Simulation summary

[HSE06+D3(BJ)] C2H2N2S2 (space group Pbca), at 1.5 GPa: volume = 12.8 Å³/atom; vs measured: C2H2N2S2 (Pbca) at ambient pressure: volume 14.53 Å³/atom (296 K, diffraction)
[PET-OMat-S+D3(BJ) (machine-learned potential)] HgCd₂SSe₂ (space group Cm): volume = 27.7 Å³/atom
[CHGNet 0.3.0+D3(BJ) (machine-learned potential)] BeTe (beryllium telluride) (space group F4̄3m), +1.6% biaxial strain parallel to (111): volume = 22.0 Å³/atom
[r2SCAN+rVV10] V₅Mo₂ (space group I4/mmm): volume = 13.8 Å³/atom